| formula | space group | case | method | remark | result | experiment |
|---|---|---|---|---|---|---|
| tetragonal cesium iridium gallium silicide CsIr<sub>2</sub>GaSi | I4mm | - | DFT (PBE) | - | atomic volume 25.4 Å³ per atom | - |
| orthorhombic barium lead titanium oxide BaPbTi<sub>2</sub>O<sub>6</sub> | Pmm2 | - | DFT (r2SCAN) | - | E<sub>f</sub> -2.98 eV atom⁻¹ | - |
| monoclinic Na<sub>2</sub>Si<sub>4</sub>O<sub>9</sub> | C2 | - | r2SCAN+rVV10 | - | crystallographic density D<sub>x</sub> 2.42 g/cm3; cohesive energy (E<sub>coh</sub>) 5.97 eV atom⁻¹ | Na2Si4O9 (ertixiite, Pa-3): density 2.35 g/cm³ |
| tetragonal thallium aluminum fluoride Tl<sub>3</sub>AlF<sub>6</sub> | I4/m | (001)-oriented surface | r2SCAN+rVV10 | - | specific surface energy 0.39 J m-2 | - |
| tetragonal PdF<sub>2</sub> | - | - | DFT (r2SCAN) | - | largest local moment 1.33 Bohr magnetons; spontaneous magnetization 0.00 T; energy gain of the FM state over the most stable alternative spin configuration -121 meV per magnetic atom | - |
| F6ThTl2 | P-62m, hexagonal | - | DFT (r2SCAN) | - | atomic volume 17.4 Å³ per atom | - |
| SiO<sub>2</sub> (framework type CAN) at T = 360 K and p = 1 bar | - | - | PBE-D3(BJ) | - | energy ΔE above the quartz-type phase 10.4 kJ/mol per T | - |
| elpasolite Cs<sub>2</sub>NaScBr<sub>6</sub> | - | - | DFT (r2SCAN) | - | atomic volume 34.2 Å³ per atom | - |
| tetragonal lanthanum nickel boride LaNi<sub>2</sub>B<sub>2</sub> | I4/mmm | - | DFT (r2SCAN) | - | atomic volume 13.5 Å³ per atom | - |
| orthorhombic sodium gallium iodide NaGaI<sub>2</sub> | Cmcm | - | hybrid DFT (HSE06) | - | theoretical energy gap 2.34 eV | - |
| rhombohedral rubidium lithium bismuth oxide RbLiBi<sub>2</sub>O<sub>6</sub> | R3 | - | DFT (r2SCAN) | - | crystallographic density D<sub>x</sub> 5.54 g/cm3; formation energy with respect to competing phases 18 meV/atom; cohesive energy (E<sub>coh</sub>) 3.68 eV atom⁻¹ | - |
| tetragonal lutetium ruthenium silicide LuRu<sub>2</sub>Si<sub>2</sub> | I4/mmm | - | r2SCAN+rVV10 | - | E<sub>f</sub> -0.93 eV atom⁻¹ | - |
| cubic cobalt titanium germanide Co<sub>2</sub>TiGe | Fm-3m | - | DFT (r2SCAN) | - | E<sub>f</sub> -0.51 eV atom⁻¹ | formation enthalpy -237.2 kJ/mol, or -0.6146 eV/atom (powder, 298 K, high-temperature direct synthesis calorimetry) |
| 20% GaAs-alloyed GaSb:Zn (N_Zn = 10^19.2 cm⁻³, T<sub>growth</sub> = 550 °C, anion share = 0.42) | - | - | r2SCAN | an upper limit | log10 of the compensating charge concentration in cm⁻³ 12 | - |
| Si: silicon with 2 Cu and 1 H added, and 1 Si removed, in charge state +1, structure d64868 | - | - | PBEsol | - | energy difference ΔE with respect to the starting configuration -0.49 eV | - |
| orthorhombic Al<sub>4</sub>GeAs<sub>4</sub>O<sub>18</sub> | Cmm2 | - | DFT (r2SCAN) | - | atomic volume 9.0 Å³ per atom | - |